Computed values

1. hexagonal Ta2Ni3Zn [P63/mmc]: r2SCAN meta-GGA bulk modulus B0 216 GPa
2. tetragonal TaPt2Be [P4/mmm]: r2SCAN meta-GGA bulk modulus B0 249 GPa
3. alpha-Ga2O3 [R-3c]: r2SCAN meta-GGA bulk modulus B0 235 GPa [measured: bulk modulus = 220 GPa (powder, synchrotron X-ray diffraction in a diamond-anvil cell)]
4. tetragonal Ti2MoB2 [P4/mbm]: r2SCAN meta-GGA bulk modulus B0 228 GPa